Calculated properties

Compound, Space group, Case, measured, Method, Remark, Cell volume per atom [A^3/atom]
Nb5AlC2, P-6m2, -, -, PET-OMat-S (machine-learned potential), -, 15.2
RuPd₂NiSi₄, Pm, +1% strain applied along the [010] axis, -, PET-MAD-S 1.6 (machine-learned potential), -, 13.7
WGe₂, I4/mmm, under biaxial strain of -1.2% in the (110) plane, -, MACE-MPA-0 (machine-learned potential), -, 15.2
In₂Ga₃Al₂P₇, R3m, +0.75% strain applied along the [1-100] axis, -, r2SCAN, -, 21.9
Ni₃S₂, Cmcm, -, Ni3S2 (R32): volume 13.50 Å³/atom (diffraction), PET-OMAD-S (machine-learned potential), -, 11.7
CoGe₄, P3₁21, -, -, r2SCAN, -, 16.2
GaAl₃As₄, P-43m, -, -, PBEsol, -, 22.9
Hf₂SnV₂Se₁₀, P-3m1, -, -, rVV10, -, 24.2
PtSSe, R-3m, "R-3m configuration, 25% heteroatomic pairs", -, rev-vdW-DF2, -, 20.2
Ag3AuIn8, P422, -, -, PET-MAD-S 1.6 (machine-learned potential), -, 22.5
Ga4Al2N5P, Cm, -, -, SevenNet-l3i5 (machine-learned potential), -, 12.6
MnNi₂Ga, P4/mmm, -, -, PET-OMat-S (machine-learned potential), not the ground state, 12.2
Hf₃VFe₄, P4/mmm, -, -, r2SCAN, doubtful, 15.0
NbV₃Mo₂Si₂, Pmm2, +1.5% strain applied along the [010] axis, -, PBEsol, -, 13.9
La₄Co₂ZnCd₂, Pm, under biaxial strain of -1.5% in the (001) plane, -, r2SCAN, -, 24.5
HfTi₂PdNi₃P₄, Pm, under biaxial strain of -1% in the (001) plane, -, HSE06, -, 13.9
LaAuSe₂, Pnnm, -, -, r2SCAN, -, 28.7
Ba₃Ge₂Si₂, Immm, -, -, PET-OMat-S (machine-learned potential), -, 30.2
BaLaPd₂P₂, P-3m1, -, -, PBEsol, -, 21.9
TiTa4Re5, P4/mmm, -, -, HSE06, -, 15.9
Ca₂HfTiO₆, I4/m, -, -, vdW-DF2, -, 12.8
AgAuS, Ima2, -, -, r2SCAN+D3(BJ), -, 22.2
Ta3Cr5, Cmmm, +1.5% uniaxial strain along [010], -, PBEsol, -, 13.7
half-Heusler TiCoAs, F-43m, -, -, SCAN, -, 14.2
K₂ZnS₂, Ibam, -, -, PET-OMAD-S (machine-learned potential), -, 25.5
DyCuPb, F-43m, -, -, PBEsol, -, 22.9
Cu₃AgIn₅, I-4m2, -, -, PBEsol, -, 19.8
BaCdAu₂As₂, P-3m1, -, -, PET-OMat-S (machine-learned potential), -, 24.1
Pt₂Si₃, P6₃/mmc, -, -, LDA, -, 15.7
BaZrTiO₅, C2/c, -, -, r2SCAN, -, 15.6
UAu₂, Cmcm, -, UAu2 (P-3m1): volume 20.30 Å³/atom (diffraction), HSE06, doubtful, 23.0
La₂Pd₃CuGa₄, P-4m2, -, -, r2SCAN, -, 19.4